Computed values

diamond (carbon), (110) face, 5.0 Å film, hydrogen-capped by HSE06@PBE -> conduction band minimum below the vacuum level 0.92 eV
Ti7CN6 (space group R-3m) by PBEsol -> E_f -1.82 eV atom⁻¹
CrLiS₂ (space group C2/m) by r2SCAN -> calculated maximum gap around the Fermi energy 1.402 eV, calculated energy of the lowest unoccupied state relative to the highest occupied state 1.402 eV
SnSi3 (space group Cmcm), (001) surface, 8.0 Å film, hydrogen-capped by HSE06@PBE -> calculated lowest direct bandgap 1.781 eV
m-zirconium(IV) oxide (001), 7.8 Å film by HSE06@PBE -> calculated bandgap 5.82 eV [observed: bulk ZrO2 (P21/c): band gap 5.5 eV]
BaSrTi2O6 (space group Pm) by HSE06 -> calculated maximum gap around the Fermi energy 3.257 eV, calculated energy of the lowest unoccupied state relative to the highest occupied state 3.257 eV [observed: Ba0.5Sr0.5TiO3 (alloy, Pm-3m): optical gap 3.2 eV (film, spin-coated at 8000 rpm on Si(100), annealed 850 C, reflectance Tauc plot)]
alpha-cristobalite silicon(IV) oxide (001) (space group P4₃2₁2), 5.3 Å film by PBEsol -> surface energy γ 2.06 J/m² [observed: SiO2 (phase not stated): mean surface energy 0.3 J/m²]
zinc monoxide (ZnO) (space group P4₂/mnm), neutral Zn vacancy (V_Zn), under +3% of biaxial strain in the (001) plane, 32-atom cell by PBEsol (remark: doubtful: the moment doesn't fit the electron count, so bands are partly filled on this k-mesh) -> calculated maximum gap around the Fermi energy 0.912 eV, calculated energy of the lowest unoccupied state relative to the highest occupied state 0.000 eV [observed: undoped ZnO (wurtzite, P63mc): band gap 3.37 eV]
Ti4Mn2BeOs (space group P4/mmm) by PBEsol (remark: doubtful) -> electronic density of states near the Fermi level (within about 0.4 eV) 0.830 states/eV per atom
Bi2Sb2Se3Te2S (space group Cm) by PBE+D3(BJ) -> E_f -0.26 eV atom⁻¹
SnSi3C4 (space group P3m1), neutral C vacancy (site 2 of 4), 32-atom cell by r2SCAN (remark: doubtful: the moment doesn't fit the electron count, so bands are partly filled on this k-mesh) -> total spin magnetic moment of the cell 1.125 Bohr magnetons, max. atomic spin moment ms 0.209 Bohr magnetons
LaMn2Si2 (space group I4/mmm), (101) surface, 7.5 Å film by PBE -> net magnetic moment μ 0.92 μ_B/atom